ordered W₀.₅Mo₀.₅S₂ (space group Pc); HSE06+D3; calculated lowest direct bandgap 2.167 eV; mh* (harmonic average over directions) 0.689 m0 [experimental value: W0.5Mo0.5S2 (alloy, 2H, P63/mmc): smallest direct gap = 1.94 eV (80 K, reflectance spectroscopy)]
BeO (space group F4̄3m), (110) face, 8.1 Å thick film; HSE06 hybrid DFT; calculated lowest direct bandgap 7.350 eV [experimental value: bulk BeO (P63mc): band gap = 10.6 eV]
PbB₂Se₄ (space group I422); HSE06 hybrid DFT; calculated lowest direct bandgap 2.666 eV
Li₂CaI₄ (space group C2/m), (110) face, 13.0 Å thick film; HSE06 hybrid DFT; calculated lowest direct bandgap 4.953 eV
Cs₂GeBr₆ (space group Fm3̄m), (110) face, 11.3 Å thick film; HSE06 hybrid DFT; calculated lowest direct bandgap 2.248 eV
ordered Na₀.₅Li₀.₅BeP (space group P3̄m1), (112̄0) face, 5.5 Å thick film; HSE06 hybrid DFT; calculated lowest direct bandgap 2.313 eV
ordered Cd₀.₂Zn₀.₈S (space group Imm2), (010) face, 9.6 Å thick film; r²SCAN+D4; calculated lowest direct bandgap 2.603 eV [experimental value: Cd0.2Zn0.8S (alloy, F-43m): band gap = 3.25 eV (film, 190 nm, optical absorption)]
ordered Hg₀.₂Zn₀.₈S₀.₂Te₀.₈ (space group Imm2), (100) face, 6.4 Å thick film; HSE06 hybrid DFT; calculated lowest direct bandgap 2.402 eV